Simulation summary

We ran r²SCAN-L on Lu₂Ni₂Al (Immm) and found that its DOS within ~0.2 eV of EF is 0.622 states/eV per atom.
We ran HSE06 on D022 TaAl₃ (+2% equibiaxial strain in (001), other strain components zero) (remark: without LO-TO splitting) and found that its highest optical phonon frequency at Γ is 335 cm^-1.
When Na₄RaP₂ (R3̄m) (under uniaxial strain of -1% in the [11̄00] direction) is calculated with r²SCAN, the frequency of the lowest Γ-point optical mode (negative values denote imaginary frequencies) is 56.58 cm^-1.
When Cs₂MgSiS₄ (I4̄2m) is calculated with PET-OMAD-S (machine-learned potential), the Hill shear modulus is 11.10 GPa, the Young's modulus E in the Hill approximation is 29.06 GPa, the elastic stiffness c11 is 44.90 GPa, the elastic stiffness c12 is 9.92 GPa, the elastic stiffness c13 is 6.13 GPa and the elastic stiffness c33 is 108.1 GPa.
When KRh2P2 (I4/mmm) is calculated with PET-MAD-S 1.6 (machine-learned potential), the volume is 20 Å³/atom. Experiment gives it a volume of 19.59 Å³/atom (diffraction).
We ran HSE06 on MoPt2-type VPt₂ (Immm) (biaxial ε∥ = -1%, (001) plane) and found that its DOS within ~0.2 eV of EF is 0.468 states/eV per atom, its average electron speed at the Fermi level is 6.817 10⁵ m/s, its strain-induced change in total energy is 4.333 meV per atom and its mean in-plane normal stress in the tension-positive convention is -4.958 GPa.
We ran rVV10 on Zr₂TiS₃H₃I₃ (Cm) (remark: without LO-TO splitting) and found that its highest optical phonon frequency at Γ is 1113 cm^-1.
We ran r²SCAN on ordered In₀.₅Ga₀.₅P₀.₇₅Sb₀.₂₅ (Amm2) and found that its frequency of the lowest Γ-point optical mode (negative values denote imaginary frequencies) is 36.96 cm^-1.
We ran PBEsol on Sc₃Pd₂Zn₃Si (P6̄2m) and found that its mass density is 6.367 g/cm³, its ⟨dNN⟩ is 2.631 Å, its a-axis lattice constant is 7.068 Å, its lattice parameter c is 3.448 Å and its average Zn-site bond length (4 nearest neighbors) is 2.586 Å.
We ran PET-OMat-S (machine-learned potential) on Tl₃TaS₄ (I4̄3m) and found that its volume is 30 Å³/atom. Experimentally, Tl3TaS4 (I-43m) has a volume of 28.20 Å³/atom (diffraction).
When Pb₅Si₇ (P3m1) is calculated with PET-OMAD-S (machine-learned potential) (remark: doubtful: it relaxed to a cell whose proportions differ from the given one's by over 8%; without LO-TO splitting), the highest optical phonon frequency at Γ is 431 cm^-1.
When B4N2AsP (Pm) is calculated with HSEsol, the highest zone-center phonon frequency of the computed cell is 1057 cm^-1.
We ran PBEsol+D3(BJ) on RbIO3 (Pmn21) (remark: without LO-TO splitting) and found that its highest optical phonon frequency at Γ is 692 cm^-1.
When Rb₂CdF₂I₂ (I4/mmm) (biaxial ε∥ = -1.5%, (001) plane) is calculated with SOGGA, the strain-induced change in total energy is 3.018 meV per atom and the mean in-plane normal stress in the tension-positive convention is -1.072 GPa.
We ran rVV10 on Ti2NbTe2 (I4/mmm) (on the lattice of Hf2NbTe2) and found that its DOS within ~0.2 eV of EF is 0.731 states/eV per atom.
We ran M06-SX on ScTi₅ (P6̄2m) and found that its calculated energy gap is 0.0 eV.
We ran OFR2 on In3GaPSb3 (R3m) (remark: doubtful: it includes the strain energy of another functional's geometry) and found that its heat of formation is -0.2 eV/atom.
When ordered SrMgSi₀.₅Ge₀.₅ (P4mm) is calculated with PET-MAD-S 1.6 (machine-learned potential), the heat of formation is -0.6 eV/atom.
When Hg3Al3S3I2Br (P31m) is calculated with PBEsol, the polycrystalline P-wave velocity is 2.407 km/s, the isotropic aggregate VS is 1.342 km/s and the Debye temperature from elastic constants is 146.4 K.
When PdIn (P6₃/mmc) is calculated with PBEsol, the volume is 20 Å³/atom.
We ran r²SCAN on Nb6Pt3CuNi2 (C2/m) and found that its volume is 15 Å³/atom.
When TaTiPd4Zn2 (Cmmm) is calculated with LDA, the DOS within ~0.4 eV of EF is 0.778 states/eV per atom, the electron spin polarization in an energy window around EF is 4.73 % and the maximum local spin moment is 0.183 μB.
When ε-InSe (P-6m2) (+1.6% uniaxial strain along [0001]) is calculated with LDA (remark: without LO-TO splitting), the highest optical phonon frequency at Γ is 231 cm^-1. In the lab, unstrained InSe (P-6m2) shows a highest zone-centre phonon of 226 cm⁻¹ (Raman scattering).
We ran SevenNet-l3i5 (machine-learned potential) on YAgS₂ (Pmm2) and found that its heat of formation is -1.2 eV/atom.
We ran r²SCAN+SOC on LaWF₆ (Fm3̄m) and found that its DOS within ~0.2 eV of EF is 1.176 states/eV per atom.
When YIn2Cu3O6 (C2/m) is calculated with PBEsol, the Hill shear modulus is 33.69 GPa, the Young's modulus E in the Hill approximation is 93.01 GPa, the highest zone-center phonon frequency of the computed cell is 658.6 cm^-1, the mixing enthalpy with respect to R3̄m YCuO₂ and R3̄m InCuO₂ is 22.74 meV per atom, the polycrystalline Poisson's ratio ν (Hill average) is 0.380 and the polycrystalline P-wave velocity is 5.429 km/s.
We ran PBEsol on YAuInAl₄ (P4/mmm) and found that its DOS within ~0.2 eV of EF is 0.329 states/eV per atom, its Hill shear modulus is 33.50 GPa, its Young's modulus E in the Hill approximation is 88.60 GPa, its elastic stiffness c11 is 155.3 GPa, its elastic stiffness c12 is 38.09 GPa and its elastic stiffness c13 is 54.84 GPa.
We ran LDA on Sc₂SeI₄ (I4/mmm) and found that its volume is 28 Å³/atom.
When ordered Ga₀.₂Al₀.₈P (I4̄) is calculated with SevenNet-l3i5 (machine-learned potential), the volume is 21 Å³/atom.
We ran PET-OMAD-S (machine-learned potential) on Ca₃Be₂Cu₂As₄ (P3̄m1) (remark: without LO-TO splitting) and found that its highest optical phonon frequency at Γ is 471 cm^-1.
We ran PBEsol on TaNi₂Cu (P4/mmm) and found that its heat of formation is -0.1 eV/atom.
We ran LDA on TiRhP (F4̄3m) and found that its frequency of the lowest Γ-point optical mode (negative values denote imaginary frequencies) is 288.0 cm^-1.